MgCdZn2O4 (Pm) / PBEsol / harmonic average of the effective mass of holes over crystal directions: 0.525 mₑ
gamma-AlTi (P4/mmm), +1.2% equibiaxial strain in (100) / PBEsol / average volume per atom: 16.0 Å³/atom
TaAu₃S₂Te₂ (Cmm2), -1.6% equibiaxial strain in (010) / PBE / harmonic average of the effective mass of holes over crystal directions: 0.343 mₑ
Al₂GaN₂As (P3m1) / PBE / formation energy per atom: -0.43 eV atom⁻¹
InCdSn₂ (Fm-3m) / PBE (remark: doubtful) / mean Fermi velocity ⟨vF⟩: 8.835 10⁵ m/s
beta-Si₃N₄ / PBEsol / lattice constant a: 7.627 Å / unit cell dimension c: 2.911 Å / calculated density: 3.177 g/cc / average nearest-neighbour interatomic distance: 1.737 Å / shortest Si nearest-neighbour distance: 1.734 Å / d_max from Si to its first coordination shell: 1.741 Å; vs experiment: a = 7.606 Å (β), density = 3.2 g/cm³ (β, whisker)
orthorhombic TiCaO₃ / r2SCAN / average volume per atom: 11.2 Å³/atom; vs experiment: volume = 11.18 Å³/atom (diffraction)
Ga₂PdLi (Fm-3m) / PBEsol / electronic DOS in a window of about ±0.2 eV centered on the Fermi energy: 0.222 states/eV per atom / mean Fermi velocity ⟨vF⟩: 10.74 10⁵ m/s / Drude ħω_p (rms average over x, y and z): 7.145 eV / direction-averaged resistivity scaling figure of merit (ρ0λ): 11.16 10⁻¹⁶ Ω m²
TiHfSi₂C₄ (P3m1), +3% equibiaxial strain in (0001) / vdW-DF-cx / strain energy: 23.44 meV/atom / average in-plane normal stress (+ tensile, − compressive): 9.715 GPa
Sn₃TiS₄Se₄ (Cm), -3% uniaxial strain parallel to [100] / PBEsol / average volume per atom: 23.7 Å³/atom
SbVTe₄, sheet / RPBE / magnetic moment per atom: 0.18 μ_B/atom
VTiO₄, sheet, in-plane uniaxial ε = +1.5%, ⊥ shortest lattice translation / PW91 / electronic DOS in a window of about ±0.2 eV centered on the Fermi energy: 0.510 states/eV per atom / spin polarization around the Fermi energy: 99.92 % / highest spin moment of any atom: 0.859 Bohr magnetons
K₃Cl₂Br (P-3m1) / PBE+D3(BJ) (remark: without LO-TO splitting) / highest-frequency Γ mode without LO–TO splitting: 130 cm^-1
TiHfSr₃O₇ (I4mm), +2.4% equibiaxial strain in (001) / PBEsol / calculated min. direct gap: 2.059 eV
rock-salt RbF (Fm-3m) / LDA / calculated min. direct gap: 5.917 eV; vs experiment: band gap = 10.3 eV
Y2AlInN4 (R3m) / PBEsol / lowest optical phonon frequency at Γ (imaginary shown as negative): 90.21 cm^-1